DFT results

Hf4V3MoGa4 (I-42m) by r2SCAN meta-GGA -> density of states within about 0.4 eV of the Fermi energy 0.698 states/eV per atom, largest normal-mode wavenumber at the simulation cell's Brillouin-zone center 281.9 cm-1, excess enthalpy over a mechanical mixture of P4/nmm HfVGa and P4/nmm HfMoGa -14.45 meV per atom
C2NTi3 (Immm) by DFT (PBEsol) (remark: doubtful: it relaxed to a cell whose proportions differ from the given one's by over 8%) -> density of states within about 0.4 eV of the Fermi energy 0.263 states/eV per atom
Rh3Cu6In2Sn (C2/m) by r2SCAN+D3(BJ)-ATM -> density of states within about 0.4 eV of the Fermi energy 0.288 states/eV per atom, excess enthalpy over a mechanical mixture of P4/mmm RhCu2In and P4/mmm RhCu2Sn -8.570 meV per atom
Ga3GeMg6Si2 (C2) by r2SCAN meta-GGA -> density of states within about 0.4 eV of the Fermi energy 0.180 states/eV per atom, G_VRH 39.18 GPa, Hill-averaged Young's modulus 97.04 GPa, largest normal-mode wavenumber at the simulation cell's Brillouin-zone center 339.5 cm-1, excess enthalpy over a mechanical mixture of Amm2 Mg2GaSi and Amm2 Mg2GaGe 0.188 meV per atom, Poisson's ratio (Voigt–Reuss–Hill average) 0.238
Gd3ZrO (P-4m2) by r2SCAN meta-GGA (remark: doubtful: the cells may be in different spin or electronic states, so their differences needn't come from the stated change) -> density of states within about 0.4 eV of the Fermi energy 0.815 states/eV per atom, largest local magnetic moment (spin contribution) 7.151 μ_B
MgMo2O4 (Fd-3m) by BLYP -> density of states within about 0.4 eV of the Fermi energy 0.543 states/eV per atom
Cr2Mo6Sc3Zr (R3m) by HSE06 hybrid DFT -> density of states within about 0.4 eV of the Fermi energy 0.782 states/eV per atom
B2CoLaRu (I-4m2) by HSE06 hybrid DFT -> density of states within about 0.4 eV of the Fermi energy 0.194 states/eV per atom
C6NbTi5 (P-3m1) by HSE06 hybrid DFT -> density of states within about 0.4 eV of the Fermi energy 0.161 states/eV per atom
AlPdSn (F-43m) by SCAN+rVV10 -> density of states within about 0.4 eV of the Fermi energy 0.311 states/eV per atom
Co2Sc3Zn (P4/mmm) by r2SCAN meta-GGA -> density of states within about 0.4 eV of the Fermi energy 0.504 states/eV per atom, near-EF spin polarization 19.42 %, largest local magnetic moment (spin contribution) 1.250 μ_B
Br3IOTlW (Cm) by r2SCAN+rVV10 -> density of states within about 0.4 eV of the Fermi energy 0.548 states/eV per atom, largest normal-mode wavenumber at the simulation cell's Brillouin-zone center 435.2 cm-1, excess enthalpy over a mechanical mixture of C2/m WTlOBr4 and C2/m WTlOI4 -0.640 meV per atom
FeIr3 (R-3m) by HSE06 hybrid DFT -> density of states within about 0.4 eV of the Fermi energy 0.636 states/eV per atom, near-EF spin polarization 4.26 %, largest local magnetic moment (spin contribution) 3.641 μ_B
spinel MgO4V2 (Fd-3m), -1.6% [001] uniaxial strain by DFT-LDA (remark: not the ground state) -> density of states within about 0.4 eV of the Fermi energy 0.664 states/eV per atom, near-EF spin polarization 76.14 %, largest local magnetic moment (spin contribution) 1.942 μ_B [experiment: MgO4V2 (Fd-3m): ordered moment 0.47 μB (for V, the component along c, at a low temperature, by neutron diffraction, on a single crystal)]
NTi2Zr (C2/m) by MS-PBEl -> density of states within about 0.4 eV of the Fermi energy 0.585 states/eV per atom
theta-MnN (I4/mmm), under biaxial strain of +1.6% in the (001) plane by rev-vdW-DF2+SOC -> density of states within about 0.4 eV of the Fermi energy 0.465 states/eV per atom, largest local magnetic moment (spin contribution) 3.168 μ_B, magnitude of the largest atomic orbital magnetic moment 0.003 μ_B [experiment: unstrained MnN (theta-MnN, tetragonally distorted NaCl type, I4/mmm): ordered moment 3.3 μB (for Mn, 300 K, neutron powder diffraction)]
ordered NbS0.75Se1.25 (P3m1), -2.4% [1-100] uniaxial strain by HSE06+D3(BJ) -> density of states within about 0.4 eV of the Fermi energy 0.593 states/eV per atom, strain energy 5.880 meV per atom, uniaxial stress (tension positive) -4.005 GPa
Al8CoNi3 (Pm-3m) by DFT (PBEsol) -> density of states within about 0.4 eV of the Fermi energy 0.512 states/eV per atom, largest normal-mode wavenumber at the simulation cell's Brillouin-zone center 336.7 cm-1
TaZrN2 (P-62m), on the lattice of TaNbN2 by DFT-LDA -> density of states within about 0.4 eV of the Fermi energy 0.433 states/eV per atom
Nb2CrMn3 (P4/mmm) by WC -> density of states within about 0.4 eV of the Fermi energy 1.189 states/eV per atom
Al4Ga2N5P (P3m1), under biaxial strain of +2.25% in the (11-20) plane by HSE06 hybrid DFT -> density of states within about 0.4 eV of the Fermi energy 0.034 states/eV per atom, strain energy 12.81 meV per atom, avg. in-plane stress (+ = tension) 7.606 GPa
W by r2SCAN+SOC -> density of states within about 0.4 eV of the Fermi energy 0.395 states/eV per atom, intraband plasma frequency ωp (isotropic average) 6.792 eV, (ρλ)_avg over directions 10.25 10⁻¹⁶ Ω m² [experiment: plasma energy 7 eV (infrared surface-wave interferometry); W (Im-3m): product of resistivity and mean free path 10.1 10⁻¹⁶ Ω m² (film, by Fuchs' model, Fuchs-Sondheimer fit of resistivity against thickness)]
ScRu6P4 (P-6m2) by DFT-LDA -> density of states within about 0.4 eV of the Fermi energy 0.482 states/eV per atom
Mg6NiPd4Pt (I4/mmm) by DFT-LDA -> density of states within about 0.4 eV of the Fermi energy 0.314 states/eV per atom